Relaxed structures from a DFT study of Pd on B's site in BN (P63/mmc)

They can include metastable forms and reference structures, such as a clean host or a free molecule. Learned potentials proposed many of the starting structures, and made any amorphous part.

A periodic cell (B47N48Pd, charge -3), relaxed in DD-RSH-CAM:
96
Lattice="3.7508 -6.4965 6.5286 -7.5016 0 6.5286 -5.001 -8.662 0" pbc="T T T"
B -1.267 -5.072 1.739
N -3.751 -3.622 1.664
N -1.246 -3.628 1.684
B -2.505 -2.909 1.653
B 0.005 -2.887 1.685
N -2.519 -1.482 1.667
N 0.009 -1.468 1.744
B -3.714 -9.38 1.775
B -2.493 -7.265 1.837
B -1.27 -0.714 1.76
N -6.338 -8.002 1.856
N -3.643 -8.007 1.868
N -2.503 -5.78 1.902
B -3.769 -5.032 2.061
N -4.995 -5.511 2.63
B -4.977 -5.76 4.213
N -4.971 -7.222 4.668
N -6.241 -5.041 4.743
N -3.702 -5.04 4.729
B -6.2 -7.924 4.76
B -3.744 -7.924 4.759
N -7.468 -7.211 4.835
N -2.472 -7.21 4.835
B -7.46 -5.762 4.832
B -2.482 -5.759 4.827
B -6.226 -3.624 4.826
B -3.717 -3.622 4.83
N -4.97 -2.888 4.824
B -3.729 -12.263 4.904
N -4.975 -11.539 4.923
N -2.479 -11.534 4.887
B -7.469 -10.095 4.903
B -4.974 -10.094 4.889
B -2.481 -10.094 4.898
N -8.721 -9.378 4.889
N -6.221 -9.378 4.891
N -3.725 -9.377 4.888
N -1.223 -9.374 4.904
B -8.713 -7.926 4.874
B -1.23 -7.925 4.886
N 0.027 -7.209 4.912
B 0.028 -5.76 4.918
N -1.22 -5.041 4.924
N 1.264 -5.035 4.902
B -1.223 -3.6 4.923
N -2.469 -2.878 4.921
B -4.975 -1.444 4.862
Pd -1.229 -13.93 6.766
B -3.738 -9.399 8.14
N -6.229 -7.958 8.141
N -3.745 -7.953 8.097
N -1.255 -7.953 8.119
B -4.99 -7.23 8.11
B -2.497 -7.233 8.107
N -4.998 -5.79 8.121
N -2.506 -5.792 8.115
B -3.749 -5.073 8.117
N -3.732 -3.634 8.139
N -6.235 -12.288 8.186
B -7.481 -11.57 8.158
N -9.964 -10.151 8.229
N -7.477 -10.128 8.168
N -4.987 -10.121 8.182
N -2.499 -10.11 8.197
B -8.732 -9.403 8.212
B -6.232 -9.402 8.157
B -1.247 -9.395 8.175
B -7.48 -7.236 8.191
B 0.001 -7.233 8.176
N -7.498 -5.79 8.19
N -0.031 -5.791 8.226
B -6.252 -5.067 8.151
B -1.254 -5.073 8.178
N -6.241 -3.629 8.176
B -4.983 -2.911 8.177
B -4.966 -11.572 8.26
N -8.701 -7.961 8.252
B -3.739 -13.76 8.355
N -3.733 -12.274 8.429
B -2.471 -11.525 8.597
N -8.721 -13.692 11.215
N -6.205 -13.698 11.417
B -8.724 -12.256 11.407
B -6.215 -12.264 11.43
N -7.467 -11.534 11.415
N -4.973 -11.537 11.445
B -7.474 -10.097 11.438
B -4.973 -10.1 11.438
N -6.225 -9.375 11.438
N -3.725 -9.38 11.419
B -6.218 -7.929 11.432
B -3.721 -7.938 11.405
N -4.974 -7.223 11.4
N -2.469 -7.226 11.381
B -7.478 -14.419 11.49
B -4.961 -5.753 11.504

A periodic cell (B47N48Pd, charge +3), relaxed in DD-RSH-CAM with forces of up to 0.32 eV/Å left:
96
Lattice="3.7508 -6.4965 6.5286 -7.5016 0 6.5286 -5.001 -8.662 0" pbc="T T T"
B -3.731 -9.429 1.502
N -3.643 -7.998 1.458
B -2.45 -7.203 1.5
N -3.752 -3.588 1.535
B -2.499 -2.884 1.544
N -2.517 -1.449 1.539
N -2.494 -5.769 1.592
B -3.723 -5.017 1.596
B -1.243 -5.045 1.6
N -1.251 -3.606 1.592
B 0.002 -2.897 1.598
N 0.002 -1.449 1.597
B -1.267 -0.761 1.602
N -6.367 -8.003 1.737
N -5.002 -5.633 1.731
Pd -4.898 -7.287 2.634
B -3.75 -12.268 4.903
N -5.001 -11.544 4.919
N -2.5 -11.545 4.898
B -7.509 -10.106 4.919
B -2.494 -10.106 4.911
N -8.753 -9.379 4.896
N -1.25 -9.379 4.889
B -8.761 -7.939 4.914
B -1.244 -7.939 4.902
N -2.501 -7.213 4.942
N 0 -7.213 4.881
B -2.498 -5.765 4.945
B 0 -5.77 4.894
N -1.251 -5.048 4.909
N 1.249 -5.048 4.894
B -6.254 -3.597 4.915
B -3.752 -3.598 4.917
B -1.253 -3.605 4.911
N -5.002 -2.882 4.895
N -2.501 -2.882 4.905
B -5.005 -1.44 4.881
B -5.004 -10.107 4.954
N -6.254 -9.381 4.964
N -3.751 -9.378 4.951
B -6.28 -7.948 5.015
B -3.73 -7.947 5.017
N -7.507 -7.213 4.964
N -5.008 -7.21 4.982
B -7.509 -5.767 4.952
B -5.005 -5.74 5.014
N -6.255 -5.044 4.965
N -3.751 -5.045 4.957
N -9.985 -10.123 8.03
N -8.727 -7.942 8.035
N -6.257 -12.265 8.148
B -7.506 -11.548 8.131
N -7.498 -10.104 8.115
N -2.513 -10.08 8.111
B -8.742 -9.389 8.055
B -6.252 -9.375 8.136
B -3.761 -9.368 8.134
B -1.258 -9.37 8.092
N -6.247 -7.933 8.127
N -3.756 -7.929 8.133
N -1.259 -7.93 8.101
B -7.486 -7.211 8.101
B -2.508 -7.208 8.127
B -0.012 -7.215 8.093
N -7.498 -5.769 8.131
N -5.002 -5.769 8.146
N -2.509 -5.77 8.133
N -0.024 -5.772 8.113
B -6.248 -5.047 8.142
B -3.753 -5.049 8.143
B -1.268 -5.045 8.129
N -6.25 -3.609 8.128
N -3.75 -3.61 8.127
B -4.996 -2.898 8.096
B -3.797 -13.695 8.189
N -3.765 -12.259 8.217
B -5.015 -11.537 8.172
B -2.535 -11.512 8.188
N -5.007 -10.096 8.153
B -5.001 -7.209 8.15
B -7.503 -14.434 11.413
N -8.753 -13.71 11.414
N -6.253 -13.71 11.42
B -8.752 -12.266 11.417
B -6.254 -12.268 11.419
N -7.502 -11.546 11.41
N -5.002 -11.545 11.434
B -7.5 -10.103 11.408
B -5.003 -10.1 11.418
N -6.251 -9.379 11.403
N -3.753 -9.377 11.416
B -6.252 -7.937 11.404
B -3.752 -7.935 11.402
N -5.002 -7.213 11.405
N -2.503 -7.214 11.401
B -5.004 -5.77 11.415

A periodic cell (B47N48Pd, charge +3, net moment 2 μB), relaxed in DD-RSH-CAM with forces of up to 0.23 eV/Å left:
96
Lattice="3.7508 -6.4965 6.5286 -7.5016 0 6.5286 -5.001 -8.662 0" pbc="T T T"
B -3.733 -9.457 1.517
N -3.641 -8.002 1.537
B -2.428 -7.195 1.525
N -3.751 -3.587 1.548
B -2.499 -2.885 1.549
N -2.517 -1.449 1.539
N -2.492 -5.768 1.603
B -3.72 -5.008 1.614
B -1.23 -5.04 1.601
N -1.249 -3.605 1.591
B 0.004 -2.901 1.596
N 0.001 -1.448 1.592
B -1.269 -0.764 1.6
N -6.371 -8.007 1.727
N -5.002 -5.626 1.749
Pd -4.917 -7.273 2.657
B -3.752 -12.266 4.9
N -5.001 -11.545 4.914
N -2.498 -11.546 4.899
B -7.51 -10.107 4.916
B -5.004 -10.111 4.942
B -2.493 -10.105 4.909
N -8.753 -9.379 4.898
N -6.253 -9.381 4.95
N -3.75 -9.38 4.936
N -1.25 -9.38 4.888
B -8.759 -7.942 4.912
B -1.242 -7.94 4.901
N -5.008 -7.21 4.924
N -2.5 -7.214 4.932
N -0.001 -7.214 4.881
B -7.509 -5.766 4.94
B -2.495 -5.763 4.936
B -0.003 -5.772 4.892
N -3.751 -5.045 4.946
N -1.25 -5.048 4.907
N 1.25 -5.048 4.892
B -6.254 -3.594 4.912
B -3.751 -3.595 4.915
B -1.252 -3.604 4.909
N -5.002 -2.881 4.896
N -2.501 -2.882 4.905
B -5.001 -1.441 4.886
B -6.286 -7.953 4.988
B -3.723 -7.952 4.989
N -7.507 -7.214 4.95
B -5.003 -5.73 4.988
N -6.256 -5.043 4.952
N -9.985 -10.123 8.043
N -8.726 -7.938 8.049
B -7.508 -11.546 8.136
N -7.502 -10.101 8.121
N -2.513 -10.083 8.114
B -8.736 -9.388 8.067
B -6.254 -9.375 8.138
B -3.766 -9.364 8.134
B -1.256 -9.369 8.099
N -6.245 -7.933 8.127
N -3.756 -7.929 8.126
N -1.26 -7.933 8.104
B -7.48 -7.208 8.106
B -4.998 -7.21 8.146
B -2.51 -7.209 8.125
B -0.014 -7.213 8.095
N -7.498 -5.769 8.131
N -5.003 -5.769 8.14
N -2.508 -5.77 8.131
N -0.021 -5.771 8.112
B -6.247 -5.05 8.142
B -3.753 -5.05 8.141
B -1.268 -5.045 8.129
N -6.251 -3.608 8.132
N -3.749 -3.611 8.132
B -4.991 -2.907 8.105
B -3.803 -13.69 8.184
N -6.26 -12.265 8.152
N -3.768 -12.259 8.214
B -5.02 -11.535 8.174
B -2.548 -11.512 8.189
N -5.009 -10.095 8.155
B -7.511 -14.431 11.414
N -8.755 -13.711 11.421
N -6.256 -13.711 11.425
B -8.752 -12.272 11.42
B -6.252 -12.267 11.418
N -7.502 -11.545 11.411
N -5.002 -11.545 11.43
B -7.506 -10.103 11.406
B -4.994 -10.104 11.414
N -6.252 -9.38 11.4
N -3.752 -9.377 11.416
B -6.253 -7.931 11.402
B -3.754 -7.936 11.406
N -5.003 -7.213 11.407
N -2.504 -7.214 11.413
B -5 -5.769 11.416

A periodic cell (B47N48Pd, charge -2, net moment 1 μB), relaxed in HSE06 with forces of up to 0.11 eV/Å left:
96
Lattice="3.7508 -6.4965 6.5286 -7.5016 0 6.5286 -5.001 -8.662 0" pbc="T T T"
N -3.64 -8.008 1.425
B -3.72 -9.391 1.584
N -3.747 -3.624 1.647
B -2.499 -2.914 1.634
B 0.008 -2.893 1.638
N 0.011 -1.464 1.639
B -2.496 -7.254 1.665
B -1.262 -5.077 1.704
N -1.242 -3.632 1.664
N -2.51 -1.482 1.665
N -2.51 -5.79 1.816
B -1.26 -0.731 1.764
N -6.33 -8.018 1.995
B -3.763 -5.038 2.013
N -4.978 -5.542 2.605
B -4.97 -5.767 4.217
N -4.969 -7.225 4.668
N -6.236 -5.045 4.735
N -3.702 -5.043 4.721
B -6.199 -7.93 4.775
B -3.743 -7.925 4.778
N -2.471 -7.215 4.82
B -7.458 -5.764 4.846
B -2.482 -5.764 4.822
B -6.223 -3.626 4.834
B -3.716 -3.625 4.835
N -4.97 -2.887 4.833
B -3.725 -12.262 4.9
N -4.97 -11.544 4.923
N -2.475 -11.537 4.882
B -7.466 -10.103 4.923
B -4.972 -10.097 4.899
B -2.479 -10.094 4.892
N -8.719 -9.381 4.904
N -6.219 -9.383 4.911
N -3.723 -9.378 4.884
N -1.223 -9.376 4.901
B -8.707 -7.933 4.889
B -1.23 -7.929 4.881
N -7.467 -7.214 4.856
N 0.029 -7.21 4.915
B 0.028 -5.765 4.921
N -1.217 -5.047 4.926
N 1.279 -5.044 4.908
B -1.22 -3.606 4.929
N -2.467 -2.884 4.935
B -4.966 -1.449 4.874
Pd -1.516 -13.618 7.01
N -3.74 -7.958 8.105
N -1.248 -7.954 8.127
B -4.987 -7.235 8.122
B -2.493 -7.235 8.114
N -4.995 -5.794 8.132
N -2.499 -5.792 8.131
B -6.247 -5.069 8.144
B -3.745 -5.073 8.127
N -6.23 -12.288 8.212
B -7.478 -11.57 8.177
N -9.968 -10.145 8.201
N -7.476 -10.128 8.185
N -4.984 -10.126 8.202
N -2.492 -10.115 8.203
B -8.731 -9.405 8.201
B -6.229 -9.404 8.176
B -3.735 -9.404 8.152
B -1.241 -9.396 8.172
N -8.713 -7.964 8.239
N -6.23 -7.96 8.163
B -7.483 -7.238 8.198
B 0.006 -7.236 8.195
N -7.495 -5.793 8.179
B -1.248 -5.072 8.202
N -6.239 -3.629 8.154
N -3.729 -3.634 8.157
B -4.982 -2.912 8.173
B -4.965 -11.573 8.291
N -0.021 -5.794 8.269
B -3.747 -13.762 8.449
N -3.731 -12.28 8.484
B -2.466 -11.524 8.603
N -8.707 -13.699 11.341
B -7.451 -14.437 11.403
N -6.212 -13.706 11.412
B -8.716 -12.251 11.438
B -6.215 -12.261 11.442
N -7.463 -11.532 11.428
B -7.473 -10.093 11.446
N -3.722 -9.38 11.445
B -6.222 -7.932 11.449
B -3.72 -7.941 11.427
N -4.97 -7.22 11.43
N -2.468 -7.217 11.39
N -4.972 -11.541 11.47
B -4.971 -10.101 11.462
N -6.222 -9.374 11.455
B -4.966 -5.772 11.492

A periodic cell (B47N48Pd, net moment 1 μB), relaxed in HSE06:
96
Lattice="3.7508 -6.4965 6.5286 -7.5016 0 6.5286 -5.001 -8.662 0" pbc="T T T"
N -3.669 -7.991 1.316
N -3.753 -3.583 1.515
B -2.507 -2.886 1.512
N -2.527 -1.46 1.509
N -2.496 -5.77 1.56
B -1.251 -5.052 1.57
B -3.746 -5.015 1.637
N -1.254 -3.611 1.565
B -0.003 -2.894 1.566
N -0.004 -1.458 1.555
B -1.281 -0.751 1.631
N -6.366 -8.044 1.891
N -4.972 -5.626 1.902
Pd -4.691 -7.404 2.799
B -3.751 -12.272 4.902
N -5.003 -11.548 4.923
N -2.502 -11.548 4.892
B -7.509 -10.107 4.921
B -2.497 -10.11 4.917
N -8.754 -9.383 4.881
N -1.253 -9.383 4.885
B -8.761 -7.94 4.899
B -1.246 -7.943 4.907
N -0.003 -7.218 4.877
B -7.51 -5.77 4.945
B 0 -5.774 4.893
N -1.253 -5.052 4.913
N 1.248 -5.052 4.885
B -6.256 -3.602 4.908
B -3.753 -3.603 4.923
B -1.253 -3.608 4.915
N -5.002 -2.886 4.887
N -2.502 -2.886 4.906
B -5.005 -1.442 4.862
B -5.01 -10.111 4.969
N -6.257 -9.386 4.988
N -3.755 -9.382 4.972
B -6.282 -7.948 5.009
B -3.742 -7.946 5.035
N -7.512 -7.216 4.964
N -5.019 -7.208 5.028
N -2.505 -7.217 4.962
B -2.501 -5.766 4.961
B -5.01 -5.745 5.012
N -6.259 -5.045 4.974
N -3.752 -5.047 4.987
N -9.992 -10.127 7.983
B -11.246 -9.416 7.951
B -8.747 -9.391 8.02
N -8.731 -7.944 7.991
B -9.975 -7.213 7.957
B -7.5 -11.553 8.138
N -7.502 -10.108 8.113
B -6.25 -9.388 8.144
B -1.26 -9.374 8.1
N -6.25 -7.943 8.133
N -3.76 -7.935 8.144
N -1.267 -7.933 8.1
B -7.493 -7.218 8.083
B -2.51 -7.214 8.136
B -0.016 -7.219 8.093
N -7.502 -5.776 8.112
N -5.008 -5.775 8.146
N -2.512 -5.773 8.143
N -0.022 -5.778 8.143
B -6.256 -5.053 8.129
B -3.756 -5.054 8.148
N -6.252 -3.614 8.106
N -3.751 -3.614 8.128
B -4.999 -2.9 8.075
N -6.253 -12.272 8.175
B -4.995 -11.556 8.219
N -5.003 -10.108 8.181
N -2.512 -10.089 8.151
B -3.757 -9.379 8.161
B -5.005 -7.217 8.154
B -1.259 -5.054 8.152
B -3.762 -13.73 8.293
N -3.749 -12.276 8.309
B -2.497 -11.536 8.299
B -7.507 -14.435 11.39
N -8.755 -13.714 11.375
N -6.254 -13.714 11.393
B -8.753 -12.274 11.401
B -6.255 -12.271 11.404
N -7.504 -11.549 11.395
N -5.004 -11.548 11.425
B -7.501 -10.108 11.402
B -5.003 -10.104 11.407
N -6.253 -9.383 11.392
N -3.753 -9.381 11.403
B -6.251 -7.94 11.397
B -3.753 -7.938 11.387
N -5.003 -7.217 11.389
N -2.502 -7.218 11.376
B -5 -5.773 11.397

A periodic cell (B47N48Pd, charge -2, net moment 1 μB), relaxed in DD-RSH-CAM with forces of up to 0.12 eV/Å left:
96
Lattice="3.7508 -6.4965 6.5286 -7.5016 0 6.5286 -5.001 -8.662 0" pbc="T T T"
N -3.619 -8.014 1.47
B -3.712 -9.394 1.599
B -2.501 -2.912 1.648
B 0.008 -2.892 1.643
N 0.011 -1.464 1.641
B -2.482 -7.257 1.691
B -1.262 -5.074 1.717
N -3.746 -3.622 1.678
N -1.243 -3.629 1.672
N -2.512 -1.484 1.668
N -2.507 -5.786 1.835
B -1.265 -0.728 1.758
N -6.352 -8.021 1.968
B -3.764 -5.034 2.04
N -4.985 -5.536 2.616
B -4.972 -5.767 4.226
N -4.969 -7.231 4.662
N -6.242 -5.042 4.73
N -3.698 -5.043 4.718
B -6.201 -7.932 4.76
B -3.742 -7.927 4.769
N -7.47 -7.215 4.841
N -2.471 -7.215 4.818
B -7.462 -5.765 4.834
B -2.479 -5.764 4.816
B -6.226 -3.625 4.83
B -3.715 -3.626 4.829
N -4.97 -2.889 4.834
B -3.725 -12.263 4.889
N -4.97 -11.546 4.91
N -2.475 -11.538 4.873
B -7.466 -10.103 4.907
B -4.972 -10.098 4.885
B -2.478 -10.093 4.883
N -8.721 -9.383 4.891
N -6.22 -9.385 4.894
N -3.723 -9.381 4.874
N -1.222 -9.376 4.895
B -8.709 -7.935 4.873
B -1.23 -7.929 4.876
N 0.03 -7.211 4.91
B 0.029 -5.767 4.913
N -1.214 -5.048 4.915
N 1.282 -5.045 4.895
B -1.221 -3.607 4.916
N -2.467 -2.884 4.92
B -4.967 -1.451 4.869
Pd -1.456 -13.555 7.065
N -3.743 -7.952 8.124
N -1.249 -7.96 8.147
B -4.988 -7.231 8.134
B -2.492 -7.239 8.131
N -4.997 -5.79 8.144
N -2.502 -5.797 8.142
B -3.746 -5.078 8.134
N -6.231 -12.293 8.214
B -7.476 -11.573 8.178
N -9.96 -10.153 8.201
N -7.474 -10.132 8.185
N -4.985 -10.124 8.211
N -2.502 -10.108 8.236
B -8.726 -9.407 8.204
B -6.23 -9.405 8.181
B -3.741 -9.396 8.172
B -1.245 -9.4 8.205
N -8.701 -7.966 8.249
N -6.225 -7.96 8.17
B -7.476 -7.239 8.206
B 0.003 -7.241 8.203
N -7.497 -5.793 8.191
B -6.251 -5.068 8.152
B -1.253 -5.077 8.206
N -6.237 -3.629 8.159
N -3.726 -3.639 8.159
B -4.977 -2.917 8.173
B -4.969 -11.573 8.292
N -0.031 -5.799 8.271
B -3.758 -13.766 8.441
N -3.734 -12.279 8.477
B -2.474 -11.517 8.625
N -8.709 -13.702 11.333
B -7.453 -14.438 11.389
N -6.214 -13.707 11.395
B -8.718 -12.252 11.399
B -6.216 -12.263 11.424
N -7.465 -11.535 11.409
B -7.473 -10.093 11.436
N -3.724 -9.376 11.44
B -6.223 -7.932 11.445
B -3.72 -7.938 11.424
N -4.97 -7.215 11.421
N -2.467 -7.217 11.386
B -4.969 -5.772 11.436
N -4.976 -11.54 11.453
B -4.971 -10.1 11.453
N -6.223 -9.374 11.45

A periodic cell (B47N48Pd, net moment 1 μB), relaxed in DD-RSH-CAM:
96
Lattice="3.7508 -6.4965 6.5286 -7.5016 0 6.5286 -5.001 -8.662 0" pbc="T T T"
N -3.65 -7.996 1.347
N -3.749 -3.575 1.523
B -2.505 -2.881 1.523
N -2.525 -1.459 1.522
N -2.491 -5.766 1.561
B -3.741 -5.007 1.62
B -1.247 -5.046 1.571
N -1.251 -3.605 1.568
B 0 -2.889 1.569
N 0 -1.452 1.558
B -1.282 -0.747 1.616
N -6.368 -8.035 1.828
N -4.974 -5.617 1.838
Pd -4.728 -7.376 2.747
B -3.75 -12.272 4.905
N -5.002 -11.547 4.924
N -2.502 -11.548 4.898
B -7.508 -10.107 4.925
B -2.496 -10.11 4.922
N -8.753 -9.384 4.892
N -1.252 -9.383 4.896
B -8.761 -7.941 4.906
B -1.245 -7.942 4.914
N -0.002 -7.218 4.885
B -7.508 -5.77 4.944
B 0.001 -5.774 4.899
N -1.252 -5.052 4.917
N 1.249 -5.052 4.889
B -6.255 -3.601 4.913
B -3.753 -3.603 4.926
B -1.252 -3.608 4.919
N -5.002 -2.886 4.896
N -2.501 -2.886 4.912
B -5.004 -1.442 4.877
B -5.008 -10.11 4.965
N -6.256 -9.385 4.98
N -3.754 -9.381 4.97
B -6.28 -7.947 5.007
B -3.741 -7.946 5.034
N -7.51 -7.216 4.962
N -5.018 -7.208 5.016
N -2.505 -7.217 4.963
B -2.5 -5.766 4.96
B -5.009 -5.746 5.009
N -6.257 -5.045 4.97
N -3.752 -5.047 4.982
N -9.984 -10.126 7.997
B -11.237 -9.418 7.967
B -8.74 -9.388 8.031
N -8.723 -7.942 8.003
B -9.963 -7.21 7.97
B -7.497 -11.552 8.14
N -7.497 -10.108 8.115
N -2.512 -10.079 8.139
B -6.247 -9.383 8.139
B -1.257 -9.367 8.101
N -6.245 -7.937 8.131
N -3.76 -7.929 8.142
N -1.265 -7.928 8.109
B -7.487 -7.214 8.085
B -2.508 -7.21 8.14
B -0.013 -7.215 8.101
N -7.498 -5.772 8.112
N -5.006 -5.769 8.145
N -2.51 -5.77 8.148
N -0.026 -5.774 8.142
B -3.753 -5.052 8.15
B -6.254 -5.049 8.129
N -6.25 -3.61 8.108
N -3.748 -3.613 8.132
B -4.995 -2.898 8.082
N -6.25 -12.269 8.172
B -4.993 -11.552 8.206
N -5.001 -10.103 8.172
B -3.756 -9.372 8.153
B -5.002 -7.21 8.15
B -1.26 -5.05 8.153
B -3.767 -13.725 8.259
N -3.747 -12.27 8.277
B -2.496 -11.525 8.261
B -7.506 -14.435 11.404
N -8.754 -13.714 11.386
N -6.253 -13.714 11.406
B -8.752 -12.274 11.411
B -6.253 -12.271 11.413
N -7.502 -11.549 11.406
N -5.003 -11.547 11.429
B -7.5 -10.108 11.412
B -5.002 -10.104 11.415
N -6.252 -9.383 11.401
N -3.752 -9.382 11.41
B -6.25 -7.94 11.405
B -3.752 -7.938 11.398
N -5.002 -7.217 11.396
N -2.501 -7.218 11.391
B -5 -5.773 11.406
